Calculated properties

- rhombohedral CuNO3 (R-3c), Si(N), 1/8 substitution: r2SCAN lattice constant a 4.740 Å, lattice constant c 15.48 Å, mean distance from the doped site to its 3 nearest neighbours 1.573 Å, change in volume per atom 1.567 %
- monoclinic Hf3Ru4In (C2/m): HSE06 density of states within about 0.4 eV of the Fermi level 0.356 states/eV per atom
- trigonal Pd2Ag7 (P-31m), Mg(Ag) (next to 10 Ag and 2 Pd), 1/21 substitution: SG4 (remark: doubtful) density of states within about 0.4 eV of the Fermi level 0.385 states/eV per atom
- cubic AgBC4N4 (P-43m): GW (G0W0 from r²SCAN) computed band gap 7.58 eV
- cubic La3GaO (Pm-3m), Cl(O), 1/8 substitution: TM density of states within about 0.4 eV of the Fermi level 0.712 states/eV per atom
- orthorhombic InCu3O2 (Pccm), neutral Cu(In), 24-atom supercell, elemental reference states: PBEsol defect formation energy 0.87 eV
- trigonal TlGeSbBr6 (P312): PBEsol (remark: doubtful) mean electron mass 0.38 electron masses
- trigonal Sr2Zn6Sn3 (P31m), neutral V(Sn), 33-atom supercell, elemental reference states: HSE06 (remark: doubtful: it includes the strain energy of another functional's geometry) defect formation energy 1.28 eV
- LaY4Al5 (P4/mmm), neutral Y vacancy (site 1 of 2), 40-atom cell, from the pure elements: LDA (remark: doubtful: it includes the strain energy of another functional's geometry) defect formation energy 2.24 eV
- triclinic Mg2Pt3Pd8 (P-1), (010) surface, slab thickness = 5.9 Å: PBEsol surface energy 1.86 J/m²
- rhombohedral Sc4HfAl2 (R-3m), (0001) surface, slab thickness = 14.5 Å: optB88-vdW computed band gap 0.00 eV
- La2Pd2Pb (P4/mbm), Sn substituting for Pb, 1 in 6: r2SCAN density of states within about 0.4 eV of the Fermi level 0.554 states/eV per atom
- LaCo2AsN (Cmcm), (100) surface, 7.5 Å film: HSEsol computed band gap 0.00 eV [observed: bulk LaCo2AsN (Cmcm): band gap = 0 eV (metallic, no gap)]
- LiUN2 (I41/amd), Y substituting for U, 25% Y: r2SCAN density of states within about 0.4 eV of the Fermi level 0.276 states/eV per atom, spin polarisation near the Fermi level 32.09 %, net spin moment of the cell 1 μB, largest spin moment on one atom 0.817 μB
- rhombohedral AcGaF6 (R-3m): PET-MAD-S 1.6 (machine-learned potential) volume 12.7 Å³ per atom
- rhombohedral CuMnNiGeO6 (R3): PET-OMat-S (machine-learned potential) (remark: not the ground state) volume 10.0 Å³ per atom
- monoclinic SnSeTe (C2/m): v2-sregTM density of states within about 0.2 eV of the Fermi level 0.382 states/eV per atom
- Mn2Pt6Ni (Fmmm), (001) surface, 11.6 Å film: PBEsol (remark: not the ground state) density of states within about 0.2 eV of the Fermi level 1.078 states/eV per atom, spin polarisation near the Fermi level 33.70 %, largest spin moment on one atom 3.837 μB
- CoSn2 (I4/mcm), Pd substituting for Co, 1 in 8: HSE06 density of states within about 0.4 eV of the Fermi level 0.347 states/eV per atom
- monoclinic PdGeSe4 (P2/m), 2D sheet, thickness of 2 layers: LDA ionization potential 5.62 eV
- trigonal SrBeAsH (P3m1), (11-20) surface, slab thickness = 4.0 Å: HSE06 surface energy 0.75 J/m²
- carlfriesite (CaTe3O8), P(O) (site 2 of 4), 1/16 substitution: LDA (remark: doubtful: it includes the strain energy of another functional's geometry) substitution energy 4.62 eV
- orthorhombic Si3C (Cmcm), (001) surface, slab thickness = 8.3 Å: r²SCAN+rVV10 (remark: doubtful: it includes the strain energy of another functional's geometry) surface energy 1.83 J/m²
- monoclinic ordered Hg0.2Zn0.8S0.6Te0.4 (Cm), (010) surface, slab thickness = 6.1 Å: HISS computed smallest direct gap 2.934 eV
- CrMn2Ni (P4/mmm), (110) surface, 8.2 Å film: r2SCAN (remark: doubtful) density of states within about 0.2 eV of the Fermi level 0.383 states/eV per atom, spin polarisation near the Fermi level 2.07 %, largest spin moment on one atom 3.595 μB
- rhombohedral MoGeO2 (R-3m), (11-20) surface, slab thickness = 5.6 Å: HSE06 (remark: doubtful: it includes the strain energy of another functional's geometry) surface energy 0.77 J/m²
- rhombohedral Nb3Mo3CoAl (R3), neutral N(i), supercell of 32 atoms: r2SCAN largest shift of a host atom 0.347 Å
- tetragonal PtNi4Cu4 (I4/mmm): r2SCAN (remark: doubtful: a missing or small moment may come from starting with too little spin, or none) density of states within about 0.2 eV of the Fermi level 0.933 states/eV per atom
- Cu5As2O10 (P-1): PBEsol+DMFT largest lasting moment of a d shell in the paramagnet 0.887 μB, largest instantaneous moment of a d shell 0.951 μB
- MgSiSbAs (I212121): ωB97X volume 26.6 Å³ per atom
- cubic BAs (F-43m), Sb(B), 1/27 substitution: r2SCAN substitution energy 5.81 eV
- monoclinic La2Ti2SiO9 (C2/m), Hf(La) (19-fold site), 1/4 substitution: PBEsol (remark: doubtful) substitution energy 1.71 eV